Computed values

GGA-PBEsol gives beta-NaFeO2-type ZnGeN₂ a calculated lowest direct bandgap of 1.839 eV. As measured, it has a band gap of 3.3 eV (orthorhombic).
HSE06@PBE predicts that LiPO2H2 (space group C2/m) has a calculated lowest direct bandgap of 6.804 eV.
HSE06@PBE gives a (001) surface slab of ZrGeO₄ (thickness: approx. 11 Å) a calculated lowest direct bandgap of 5.618 eV.
HSE06@PBE gives a sheet of HfZr2Se6 (space group C2/m) (2 layers) a calculated lowest direct bandgap of 1.334 eV.
LDA gives MoSTe (space group P6₃mc) a calculated lowest direct bandgap of 1.262 eV.
HSEsol predicts that the (112̄0) face of Zn₂SSe (space group R3m) (film 3.9 angstroms in thickness) has a calculated lowest direct bandgap of 3.695 eV.
HSE06@PBE predicts that MoZrTeO₈ (space group P3m1) has a calculated lowest direct bandgap of 5.141 eV.
LDA predicts that a sheet of skippenite (Bi2Se2Te) (space group R-3m) (2 layers) has a calculated lowest direct bandgap of 0.659 eV. In experiments on bulk Bi2Se2Te (alloy, R-3m), the band gap is 0.25 eV (ARPES at 10-80 K).
GGA-PBE predicts that the (001) face of NbYO₄ (space group P2/c) (film 5.3 angstroms in thickness) has a calculated lowest direct bandgap of 4.086 eV. As measured, NbYO4 (C2/c) has an optical gap of 4.4 eV (at an unstated temperature, from Tauc plots of transmittance, on a single crystal).
LDA gives a freestanding sheet of β-GaS (N = 3 layers) a calculated lowest direct bandgap of 1.762 eV. In experiments on bulk GaS (P63/mmc), the smallest direct gap is 2.92 eV (modulated reflectance at room temperature).
PBE0@PBE predicts that the (112̄0) face of CdPbSSe (space group R3m) (film 8.5 angstroms in thickness) has a calculated lowest direct bandgap of 3.329 eV.
r²SCAN gives TiS2 (space group Pca21) a calculated lowest direct bandgap of 0.691 eV.
HSE gives the (010) surface of YSc2N3 (space group Immm) (9.4 Å film) a calculated lowest direct bandgap of 1.200 eV.
GGA-PBE predicts that K2S (space group Fm-3m) has a calculated lowest direct bandgap of 2.572 eV.
PBE+D3(BJ) predicts that a freestanding sheet of InTe (space group P6₃/mmc) (N = 3 layers) has a calculated lowest direct bandgap of 0.819 eV. Experimentally, InTe (P63/mmc) has a band gap of 2.1 eV (film, 1 layer, scanning tunnelling spectroscopy).
HSEsol predicts that the (100) face of Cd₅S₂Se₂Te (space group I4̄m2) (film 6.5 angstroms in thickness) has a calculated lowest direct bandgap of 1.993 eV.
GGA-PBE predicts that zircon-type ZrSiO₄ has a calculated lowest direct bandgap of 4.976 eV.
HSE06@PBE gives the (112̄0) face of PbSb₂O₆ (space group P3̄1m) (film 5.4 angstroms in thickness) a calculated lowest direct bandgap of 3.943 eV.
GGA-PBE gives MgHf2O5 (space group Cmcm) a calculated lowest direct bandgap of 4.886 eV.
HSE06@PBE gives a sheet of W3S5Te (space group Cm) (2 layers) a calculated lowest direct bandgap of 1.632 eV.
GGA-PBEsol gives the (010) face of GeSi₃C (space group Cm) (film 7.1 angstroms in thickness) (remark: doubtful: the gap is so narrow that the bands may be crossed or inverted) a calculated lowest direct bandgap of 0.251 eV.
PBE0@PBE gives ZrHfS₄ (space group C2/m) a calculated lowest direct bandgap of 2.327 eV.
r²SCAN predicts that the (111) surface of Cs2ZrI6 (space group Fm-3m) (13.3 Å film) has a calculated lowest direct bandgap of 2.251 eV.
GGA-PBEsol predicts that Ga₃In₂P₂As₃ (space group Imm2) has a calculated lowest direct bandgap of 0.269 eV.